{"compound": "3R-tungsten disulfide", "system": "nanosheet, 1L", "method": "PBE+D3(BJ)", "ionization energy [eV]": 5.7, "lab value": "WS2 (R3m): ionisation energy = 5.74 eV (film, 1 layer)"}
{"compound": "Ca₂VN₃ (001) surface", "space_group": "C2/c", "system": "film 17.2 angstroms in thickness", "method": "PBEsol", "ionization energy [eV]": 4.5}
{"compound": "SrCaSbI", "space_group": "P4/mmm", "system": "(110) surface, 16.5 Å film", "method": "r2SCAN+D3(BJ)", "ionization energy [eV]": 3.6}
{"compound": "boron nitride", "space_group": "P-6m2", "system": "nanosheet, 2L", "method": "rVV10", "remark": "doubtful", "ionization energy [eV]": 5.9}
{"compound": "Ga₆TeSe₃S₂", "space_group": "Cm", "system": "nanosheet, 1L", "method": "HSE06@PBE", "remark": "doubtful", "ionization energy [eV]": 6.4}
{"compound": "GeSn₂N₄ (010) surface", "space_group": "P2₁/m", "system": "film 8.3 angstroms in thickness", "method": "HSE06", "ionization energy [eV]": 6.3}
{"compound": "antimony oxysulfide", "system": "nanosheet", "method": "PBEsol+D3(BJ)", "ionization energy [eV]": 5.4}
{"compound": "Cu2WS2Se2", "space_group": "Fmm2", "system": "sheet, 2 layers", "method": "PBE", "remark": "doubtful", "ionization energy [eV]": 5.0}
{"compound": "In2AlSb3", "space_group": "I-4m2", "system": "(100) surface, 9.2 Å film", "method": "PBE", "ionization energy [eV]": 4.6}
{"compound": "Ga2TeSe", "space_group": "P3m1", "system": "sheet, 1 layer", "method": "PBE+D3(BJ)", "remark": "doubtful", "ionization energy [eV]": 5.4}
{"compound": "BaLiTeF (100) surface", "space_group": "P4/nmm", "system": "film 6.7 angstroms in thickness", "method": "PBE", "ionization energy [eV]": 3.8}
{"compound": "BiSb₃Te₄Se₂", "system": "nanosheet", "method": "PBEsol", "ionization energy [eV]": 5.2}
{"compound": "ZrSnS₂Se₂", "system": "nanosheet", "method": "PBE", "ionization energy [eV]": 6.2}
{"compound": "potassium chloride (001) surface", "system": "film 9.4 angstroms in thickness", "method": "HSE06", "ionization energy [eV]": 7.2, "lab value": "KCl (Fm-3m): ionisation energy = 8.6 eV (slow-electron absorption)"}
{"compound": "Pb2SSe", "space_group": "P4/mmm", "system": "(110) surface, 12.0 Å film", "method": "TPSS", "ionization energy [eV]": 4.3}
{"compound": "Ba₃In₂O₆ (101) surface", "space_group": "I4/mmm", "system": "film 12.4 angstroms in thickness", "method": "rev-vdW-DF2", "ionization energy [eV]": 4.6}